Simulation summary

nickel monocarbide (NiC) [Cmcm, orthorhombic]
functional: HSE
volume: 8.1 Å³ per atom

Li2TaNbFe2Sn2 [P-4m2], 1 + 1 superlattice
functional: r²SCAN
volume: 14.3 Å³ per atom

Co2Ni2SnSi [Pmc21, orthorhombic], (1+1) SL
functional: MACE-MPA-0 (machine-learned potential)
formation energy: -0.21 eV per atom

Ce2Se2BrCl [P-4m2, tetragonal], (1+1) SL
functional: WC
largest spin moment on one atom: 0.946 μB

Os4Ga [I4/m, tetragonal]
functional: GGA-PBEsol
density of states within about 0.4 eV of the Fermi level: 0.953 states/eV per atom

Li3AgH4S4 [P2, monoclinic]
functional: HSE
computed band gap: 3.99 eV

rock-salt CaO [Fm-3m]
functional: GGA-PBEsol
volume: 13.6 Å³ per atom
experimental value: volume 13.91 Å³/atom (diffraction)

ScInSe2 [R3m]
functional: SG4
density of states within about 0.4 eV of the Fermi level: 0.149 states/eV per atom